ZnNa6Ge2 (C2/m, No. 12) by DFT (PBEsol) -> ΔEf -0.09 eV atom⁻¹
cubic perovskite HfPbO3, initialized in Pm-3m symmetry by DFT (r2SCAN) -> ΔEf -2.85 eV atom⁻¹
Ni4ReEr (F-43m, No. 216) by PET-OMat-S (machine-learned potential) -> ΔEf -0.05 eV atom⁻¹
Au2InGaO4 (C2/m) by DFT (r2SCAN) -> ΔEf -1.22 eV atom⁻¹
CoFe3B4 (Pm, No. 6) by PET-OMat-S (machine-learned potential) -> ΔEf -0.36 eV atom⁻¹
NbTlGe2 (P6_3mc, No. 186) by DFT (r2SCAN) (remark: doubtful: it includes the strain energy of another functional's geometry) -> ΔEf 0.33 eV atom⁻¹
ordered GaSb0.25As0.75 (P3m1, No. 156) by DFT (r2SCAN) -> ΔEf -0.36 eV atom⁻¹
Pb2TiSnO6 (Pmm2) by DFT (PBEsol) -> ΔEf -1.90 eV atom⁻¹
YLuO3 (I4/mcm) by DFT (PBE) -> ΔEf -3.14 eV atom⁻¹
Ga2AlP3 (Cm) by DFT (PBE) -> ΔEf -0.48 eV atom⁻¹
YLi3Br6 (Fm-3m, No. 225) by MS2 (remark: doubtful: it includes the strain energy of another functional's geometry) -> ΔEf -1.58 eV atom⁻¹
MoGeSi (Cm, No. 8) by PW91 (remark: doubtful: it includes the strain energy of another functional's geometry) -> ΔEf -0.24 eV atom⁻¹
FeCuSeTe (Pmm2, No. 25) by DFT-LDA (remark: doubtful: it includes the strain energy of another functional's geometry) -> ΔEf -0.04 eV atom⁻¹
IrPS (Pmn2_1, No. 31) by BLYP (remark: doubtful: it includes the strain energy of another functional's geometry) -> ΔEf -0.60 eV atom⁻¹
Au2As2S3TeSe2 (Cm, No. 8) by DFT (PBE) -> ΔEf 0.03 eV atom⁻¹
Ca3GeS (Pnma, No. 62) by DFT-LDA -> ΔEf -1.25 eV atom⁻¹
TaNiGeSi (Pmn21) by PET-OMat-S (machine-learned potential) -> ΔEf -0.18 eV atom⁻¹
NiCoMo2Si2 (R-3m, No. 166) by optB88-vdW (remark: doubtful: it includes the strain energy of another functional's geometry) -> ΔEf 0.13 eV atom⁻¹
cubic Ti3Sb by DFT (PBE) -> ΔEf -0.38 eV atom⁻¹
Sr2Zr2O3Se3 (Pmmm) by SevenNet-0 (machine-learned potential) -> ΔEf -2.15 eV atom⁻¹
AlPtMo3Nb3 (Pmm2, No. 25) by DFT (r2SCAN) (remark: doubtful: it includes the strain energy of another functional's geometry) -> ΔEf -0.27 eV atom⁻¹
BiPtLu (P4_2/mmc, No. 131) by DFT (PBEsol) -> ΔEf -0.72 eV atom⁻¹
Ge2InSbTe5 (R3m, No. 160) by r2SCAN+rVV10 -> ΔEf -0.15 eV atom⁻¹
spinel Zn2SiO4 by PBE+D4 (remark: doubtful: it includes the strain energy of another functional's geometry) -> ΔEf -2.02 eV atom⁻¹; vs experiment: Zn2SiO4 (R-3): formation enthalpy = -1636.7 kJ/mol, or -2.4233 eV/atom (298 K)
Ni5MgO8 (F-43m, No. 216) by PBE+U -> ΔEf -1.30 eV atom⁻¹
Cu6S5Se (P3m1) by DFT-LDA (remark: doubtful: it includes the strain energy of another functional's geometry) -> ΔEf -0.30 eV atom⁻¹
AlInB2P4 (R3m, No. 160) by DFT (PBE) -> ΔEf -0.05 eV atom⁻¹
Li2GeCrS6 (R3, No. 146) by DFT (PBE) (remark: doubtful: it includes the strain energy of another functional's geometry) -> ΔEf -0.48 eV atom⁻¹
α-MoB by rev-vdW-DF2 -> ΔEf -0.51 eV atom⁻¹; vs experiment: formation enthalpy = -103.9 kJ/mol (powder, 298 K)
MnTiMg2O6 (P4/mmm, No. 123) by DFT (PBEsol) (remark: not the ground state) -> ΔEf -2.22 eV atom⁻¹
InScO3 (R3c, No. 161) by DFT-LDA (remark: doubtful: it includes the strain energy of another functional's geometry) -> ΔEf -2.83 eV atom⁻¹
GaSbAs2 (R3m, No. 160) by DFT (PBEsol) -> ΔEf 0.10 eV atom⁻¹